{"formula": "WC-type MoC", "case": "+0.75% biaxial strain in the (0001) plane", "xc": "DFT (PBEsol)", "computed electronic band gap [eV]": 0.0, "experiment": "unstrained MoC (NaCl type, Fm-3m): band gap 0 eV (a metal, no gap)"}
{"formula": "GeSi5", "sg": "C222", "case": "+3% biaxial strain in the (001) plane, other dimensions held", "xc": "SG4", "remark": "doubtful: the gap is so narrow that the bands may be inverted", "hole effective mass (harmonic mean over directions) [m₀]": 0.208}
{"formula": "LaOBr", "sg": "P4/nmm", "xc": "TASK", "electron effective mass m* [m₀]": 0.94}
{"formula": "NaBeBi", "sg": "P4/nmm", "xc": "SevenNet-0 (machine-learned potential)", "B0 [GPa]": 20}
{"formula": "Si₂HfVN₄", "sg": "R3m", "xc": "PBEsol+DMFT", "largest lasting magnetic moment of any d shell in the paramagnetic regime [μB]": 1.097, "largest instantaneous d-electron local moment [μB]": 2.050, "effective mass enhancement": 2.027}
{"formula": "Ta₂O₅", "sg": "C2/m", "case": "+2.4% uniaxial strain along [001]", "xc": "DD-r2SCANH", "computed minimum direct band gap [eV]": 6.195, "experiment": "unstrained Ta2O5 (Amm2): band gap 4.0 eV (powder, diffuse reflectance)"}
{"formula": "CaZn₅Se₂Te₄", "sg": "P3m1", "xc": "PET-OMat-S (machine-learned potential)", "remark": "without LO-TO splitting", "highest Γ-point phonon frequency [1/cm]": 246}
{"formula": "Y2GaAl4Si", "sg": "Amm2", "case": "+1.5% biaxial strain in the (001) plane, other dimensions held", "xc": "r2SCAN+SOC", "electronic DOS in a window of about ±0.2 eV centered on the Fermi energy [states/eV per atom]": 0.231}
{"formula": "NiZrGeAs", "sg": "P4/nmm", "case": "+1.5% shear strain between [110] and [001]", "xc": "PET-OMat-S (machine-learned potential)", "energy relative to the unstrained structure [meV per atom]": 0.974, "shear stress τ [GPa]": 1.286}
{"formula": "Ag₅Al₂", "sg": "I4/mmm", "case": "at 2.5 GPa", "xc": "r2SCAN meta-GGA", "lattice constant a [Å]": 3.154, "unit-cell parameter c [Å]": 22.73, "theoretical density [g/cm3]": 8.713, "average nearest-neighbour interatomic distance [Å]": 2.715}
{"formula": "Pd₆Mg₂B", "sg": "Fm-3m", "xc": "DFT-LDA", "remark": "doubtful: it includes the strain energy of another functional's geometry", "formation enthalpy [eV per atom]": -0.6}
{"formula": "Ga₄TeSe₃", "sg": "Cm", "xc": "GLLB-SC", "hole effective mass (harmonic mean over directions) [m₀]": 0.393}